compound & symmetry & system & theory & remark & result & experiment \\
\hline
indium aluminum oxide (InAlO3) & R3c, #161 & (11-20) face, 5.2 Å film & DFT-PBE & - & IP 6.35 eV & - \\
CaBi2 intermetallic & Cmcm, #63 & (010) face, 8.4 Å film & DFT-PBEsol & doubtful & density of states within about 0.2 eV of the Fermi energy 0.283 states/eV per atom & - \\
CGe4Si7 & Cm, #8 & neutral missing silicon atom (site 3 of 7), 36-atom cell & DFT-r2SCAN & - & density of states within about 0.4 eV of the Fermi energy 0.144 states/eV per atom & - \\
lithium zirconium molybdenum oxide (Li2ZrMoO6) & R3, #146 & neutral antisite molybdenum on the zirconium sublattice, 40-atom cell & RPBE+U & - & net magnetic moment of the simulation cell (spin only) 2 μB; maximum spin magnetic moment on a single atom 0.957 μB & - \\
AuBe intermetallic & P2_13, #198 & - & DFT-PBEsol & - & density of states within about 0.4 eV of the Fermi energy 0.228 states/eV per atom & - \\
iron tin arsenide (FeSnAs) & Pmn2_1, #31 & - & revPBE & - & cell volume per atom 18.9 A^3/atom & - \\
Ga2AlBi3 & P3m1 & neutral Al vacancy, 24-atom cell & DFT-PBEsol & doubtful & density of states within about 0.4 eV of the Fermi energy 0.366 states/eV per atom & - \\
WZ aluminium arsenide & - & - & RPBE & - & computed VBM–CBM gap 1.78 eV & AlAs (F-43m): band gap = 2.23 eV \\
scheelite-type BaWO4 & I41/a & (001) surface, 6.5 Å film & HSE06@PBE & - & IP 8.08 eV & - \\
2H-TaS2 & P63/mmc & sheet, 1 layer & vdW-DF-cx & - & work function φ 6.09 eV & TaS2 (P63/mmc): work function = 5.6 eV \\
tantalum vanadium oxide (TaVO5) & Pmn2_1, #31 & (100) face, 3.8 Å film & DFT-PBEsol & - & IP 7.11 eV & - \\
HgZnSnSeS3 & P1 & - & PET-OMAD-S (machine-learned potential) & - & ΔHf -0.42 eV per atom & - \\
SnGeTeSe & P1, #1 & - & PET-OMat-S (machine-learned potential) & - & arithmetic mean of the Voigt and Reuss shear moduli 14.91 GPa; VRH Young's modulus 38.20 GPa; highest Γ-point phonon frequency of the simulation cell 164.4 1/cm; mixing enthalpy with respect to Pm SnGeTe2 and Pm SnGeSe2 10.78 meV per atom; polycrystalline Poisson's ratio ν (Hill average) 0.281; polycrystalline longitudinal elastic wave velocity vl 2.944 km s⁻¹ & - \\
MnFe2Co4Ni5 intermetallic & Pmmm, #47 & copper-for-cobalt substitution (next to 4 Fe and 8 Ni), 25% Cu & DFT (LDA) & - & density of states within about 0.4 eV of the Fermi energy 1.167 states/eV per atom; spin polarization near EF -13.62 %; net magnetic moment of the simulation cell (spin only) 13.79 μB; maximum spin magnetic moment on a single atom 2.647 μB & - \\
SnSi4C5 & P3m1, #156 & neutral missing carbon atom (site 2 of 5), 40-atom cell, from the pure elements & DFT-PBEsol & - & defect formation enthalpy ΔHf 3.69 eV & - \\
SnSiGe2 & I-42d, #122 & (110) face, 6.3 Å film, hydrogen-capped & DFT-PBEsol & doubtful: it includes the strain energy of another functional's geometry & surface energy referenced to the bulk and molecular H2 0.347 J/m² & - \\
Li3PS2Se2 & Fmm2, #42 & neutral antisite selenium on the sulfur sublattice, 32-atom cell & HSE06@PBE & - & computed largest spacing between adjacent energy levels near the Fermi level 3.158 eV; computed HOMO-LUMO gap 3.158 eV & - \\
MoWS3Se & Cm, #8 & iron-for-molybdenum substitution (next to 5 S and 1 Se), 1 in 4 & r²SCAN+D3(BJ) & - & a 25.62 angstrom; lattice parameter b 3.206 angstrom; c-axis lattice parameter 5.539 angstrom; mean dopant-site bond length (CN = 6) 2.366 angstrom; relative variation of the volume per atom -0.247 % & - \\
NaLiAg2Cl4 & Pmm2 & neutral Ag interstitial, 32-atom cell & DFT-PBEsol & - & greatest distance moved by any host atom 1.056 angstrom & - \\
Cd5S3Se2 & I-4m2, #119 & (100) face, 6.3 Å film & DFT-r2SCAN & - & IP 5.92 eV & - \\
CdHgZnS3 & P3m1 & neutral Zn vacancy, 24-atom cell & DFT-PBE & doubtful: the moment doesn't fit the electron count, so bands are partly filled on this k-mesh & net magnetic moment of the simulation cell (spin only) 0.999 μB; maximum spin magnetic moment on a single atom 0.135 μB & - \\
Mg3Sn intermetallic & Pm-3m, #221 & (111) face, 10.3 Å film & WC & doubtful & density of states within about 0.2 eV of the Fermi energy 0.410 states/eV per atom & - \\
titanium tin sulfide (TiSnS4) & C2/m, #12 & - & DFT (LDA) & without LO-TO splitting & highest-frequency Γ mode without LO–TO splitting 353 1/cm & - \\
scandium indium gallium nitride (Sc3In2GaN6) & C2/m, #12 & (100) face, 9.7 Å film & DFT-r2SCAN & - & surface formation energy 2.00 J/m² & - \\
rutile-type zirconium(IV) oxide & P4_2/mnm, #136 & (001) face, 6.5 Å film & HSE06@PBE & - & computed min. direct gap 5.995 eV & bulk ZrO2 (monoclinic, P21/c): smallest direct gap = 5.3 eV (electron energy loss spectroscopy) \\
zirconium silicon telluride & P4/nmm, #129 & neutral missing silicon atom, 24-atom cell, from the pure elements & SCAN & doubtful: it includes the strain energy of another functional's geometry & defect formation enthalpy ΔHf 2.23 eV & - \\
yttrium tantalum bromide (YTaBr8) & P2, #3 & - & DFT (LDA) & doubtful & hole effective mass mh* harmonically averaged over directions 1.116 mₑ & - \\
HfTa & R-3m & (11-20) surface, 7.6 Å film & DFT-PBE & doubtful: it includes the strain energy of another functional's geometry & surface formation energy 2.12 J/m² & - \\
Fe2Sc3InS8 & R-3m & - & MACE-MPA-0 (machine-learned potential) & - & cell volume per atom 21.0 A^3/atom & - \\
titanium niobium boride (TiNbB2) & Amm2, #38 & neutral missing niobium atom, 28-atom cell, from the pure elements & DFT-r2SCAN & - & defect formation enthalpy ΔHf 5.19 eV & - \\
TiCoNi2Al2 intermetallic & Amm2, #38 & (010) face, 6.1 Å film & DFT-r2SCAN & doubtful: the cell's symmetry or starting geometry may have kept it from a lower structure & surface formation energy 2.00 J/m² & - \\
scandium indium nitride (ScInN2) & R-3m, #166 & (11-20) face, 8.1 Å film & DFT-PBE & - & computed VBM–CBM gap 0.00 eV & - \\